DFT results

ordered Ga0.5Al0.5Se (space group Pnma) / PET-OMat-S (machine-learned potential) / wavenumber of the lowest-lying optical phonon at the Brillouin zone centre (negative if imaginary): 24.76 cm⁻¹ / lattice thermal conductivity at 300 K, averaged over x, y and z: 1.234 W/mK / average κL at 300 K (isotopically pure): 1.242 W/mK
AsK2Li (space group R3m) / PET-OMat-S (machine-learned potential) (remark: doubtful: it relaxed to a cell whose proportions differ from the given one's by over 8%) / Hill shear modulus: 7.61 GPa / Hill-averaged Young's modulus: 18.00 GPa / elastic constant C11: 34.55 GPa / elastic constant C12: 9.58 GPa / elastic constant C13: 2.86 GPa / elastic constant C33: 8.04 GPa
ordered Mg0.25Cd0.75O (space group P-43m), +1.5% strain applied along the [110] axis / DFT (LDA) / cell volume per atom: 14.6 A^3/atom
BiCuLi2S4 (space group I-42m) / DFT (r2SCAN) / cell volume per atom: 21.5 A^3/atom
As3BiGa4 (space group P-43m) / PET-MAD-S 1.6 (machine-learned potential) / cell volume per atom: 25.0 A^3/atom
LiAgNb2O6 (space group R3) / DFT (PBEsol) / E_f: -2.24 eV atom⁻¹
In4N2PAs (space group I-4), -1.5% biaxial strain in the (001) plane / DFT (r2SCAN) (remark: without LO-TO splitting) / highest phonon wavenumber at q = 0 (without LO–TO splitting): 522 cm⁻¹
H4La4S2SeTe (space group C2/m), (001) plane strained biaxially by +0.8% / DFT (r2SCAN) / total (electronic + ionic) dielectric constant: 15.6
PtTe2 (space group P-3m1), +0.5% uniaxial strain along [11-20] / r2SCAN-L / cell volume per atom: 26.5 A^3/atom; vs experimental value: unstrained PtTe2 (P-3m1): volume 24.43 Å³/atom (diffraction)
AuNi5Sn6 (space group R-3), (0001) plane strained biaxially by -0.75% / SevenNet-l3i5 (machine-learned potential) / wavenumber of the lowest-lying optical phonon at the Brillouin zone centre (negative if imaginary): 51.64 cm⁻¹
Cs3KRb2Au3Cl3 (space group Cm) / r2SCAN+D4 / average ε∞: 3.005 / n_avg (long-wavelength limit, mean over directions): 1.734
Mg2ZrAu4Ge (space group P4/mmm) / DFT (PBEsol) / mean density of states in a window of roughly ±0.2 eV centred on EF: 0.406 states/eV per atom / Hill shear modulus: 31.44 GPa / Hill-averaged Young's modulus: 85.76 GPa / elastic constant C11: 151.3 GPa / elastic constant C12: 64.07 GPa / elastic constant C13: 93.46 GPa